First-principles data

PBEsol gives Li4RuIrO6 [C2] (+2.4% biaxial strain in the (010) plane) a largest spin moment on one atom of 1.285 μB.
PBE+U gives Rb<sub>3</sub>Cr<sub>2</sub>O<sub>2</sub>F<sub>7</sub> [C2/c] a largest spin moment on one atom of 2.160 μB.
LDA gives ZnNiO<sub>2</sub> [R-3m] (lattice fixed to that of CdNiO<sub>2</sub>) a largest spin moment on one atom of 1.495 μB.
vdW-DF-C09 gives MnP-type iron monophosphide (under biaxial strain of +1% in the (010) plane) a largest spin moment on one atom of 0.571 μB. In experiments on unstrained FeP (MnP-type orthorhombic, helimagnetic, Pnma), the ordered moment is 0.37 μB (for Fe, neutron diffraction).
PBE+U gives Mg<sub>2</sub>FeIrO<sub>6</sub> [P2<sub>1</sub>/c] a largest spin moment on one atom of 4.220 μB.
PBE predicts that FeCoGeSi [P2<sub>1</sub>] (under biaxial strain of +1% in the (001) plane) has a largest spin moment on one atom of 0.793 μB, an energy relative to the unstrained cell of 2.261 meV/atom and a mean in-plane stress, positive in tension of 3.053 GPa.
r²SCAN gives alpha-manganese sulfate (magnetic ordering: ferromagnetic) a largest spin moment on one atom of 4.599 μB. In the lab, MnSO4 (orthorhombic, Cmcm) shows an ordered moment of 4.8 μB (for Mn, 4.2 K).
PBE gives MnZnTe<sub>2</sub> [Cm] (+1.5% biaxial strain parallel to (010), zero out-of-plane strain) a largest spin moment on one atom of 4.066 μB, an energy relative to the unstrained cell of 3.387 meV/atom and a mean in-plane stress, positive in tension of 1.350 GPa.
rev-vdW-DF2 predicts that NiN6H12O4 [C2/m] has a largest spin moment on one atom of 1.448 μB.
LDA gives FeCo2Ni [P4/mmm] a largest spin moment on one atom of 2.392 μB.
PBE predicts that WCoAs<sub>8</sub> [P-31c] has a largest spin moment on one atom of 0.000 μB.
PBE+U predicts that CuCoMnO<sub>4</sub> [Cmcm] has a largest spin moment on one atom of 3.690 μB.
PBE predicts that Mn2Ni2Au2Ge7 [C2/m] has a largest spin moment on one atom of 2.460 μB.
PBE+U predicts that GdNi<sub>4</sub>B<sub>4</sub> [P4<sub>2</sub>/nmc] has a largest spin moment on one atom of 6.880 μB.
r²SCAN predicts that Rb3MgFe2F9 [P63/mmc] has a largest spin moment on one atom of 3.690 μB.
PBE predicts that MnCd2Ge [P-42m] has a largest spin moment on one atom of 3.810 μB.
PBE gives Ta<sub>2</sub>Co<sub>5</sub>Ga<sub>2</sub>Ge<sub>3</sub> [Cmcm] a largest spin moment on one atom of 0.000 μB.
PBEsol gives Hf2TiTaO8 [P2] (on the lattice of Hf2TiVO8) a largest spin moment on one atom of 0.514 μB.
PBEsol gives PrAu2Al2 [P4/nmm, No. 129] a largest spin moment on one atom of 2.014 μB.
PBEsol+U predicts that Ni4TiGeO8 [F-43m] (remark: not the ground state) has a largest spin moment on one atom of 1.668 μB.
r2SCAN+rVV10 predicts that copper(II) fluoride [Pbca] (uniaxial [100] strain of -0.5%) has a largest spin moment on one atom of 0.744 μB, an energy relative to the unstrained cell of 0.072 meV/atom and a uniaxial stress, positive in tension of -0.414 GPa. Experiment gives CuF2 (P21/c) an ordered moment of 0.75 μB (for Cu, at 1.9 K, by neutron diffraction, on a powder).
mBJ predicts that copper cobalt tin sulfide [Fmm2] (uniaxial [001] strain of +1%) has a largest spin moment on one atom of 2.386 μB.
PBE gives Na<sub>3</sub>Fe<sub>3</sub>PtO<sub>8</sub> [R-3m] (lattice fixed to that of Na<sub>3</sub>Fe<sub>3</sub>NiO<sub>8</sub>) a largest spin moment on one atom of 3.898 μB.
PBE+U predicts that VBr2 [P-3m1] (remark: not the ground state) has a largest spin moment on one atom of 2.645 μB.
PBE+U predicts that Ba3Ru2FeO9 [P63/mmc] has a largest spin moment on one atom of 4.220 μB.
r²SCAN predicts that BaLa2Fe2O7 [I4/mmm] has a largest spin moment on one atom of 3.950 μB.
rSCAN gives manganese phosphorus triselenide [R-3] a largest spin moment on one atom of 4.238 μB. Experiment gives it an ordered moment of 4.67 μB (for Mn, give or take 0.15, at 15 K, by neutron total scattering, on a powder).
PBE+U gives AgTlVO<sub>4</sub> [Pnma] a largest spin moment on one atom of 0.000 μB.
PBEsol predicts that BaFe<sub>2</sub>ZrO<sub>6</sub> [P4/mmm] (remark: doubtful) has a largest spin moment on one atom of 1.707 μB.
PBEsol predicts that a 2D sheet of MnAlP<sub>2</sub>S<sub>6</sub> has a largest spin moment on one atom of 3.784 μB.
r²SCAN gives NaMnZrF<sub>7</sub> [Cmcm] a largest spin moment on one atom of 4.640 μB.
r²SCAN predicts that Sr<sub>3</sub>TiCr<sub>2</sub>O<sub>9</sub> [P-3m1] has a largest spin moment on one atom of 2.650 μB.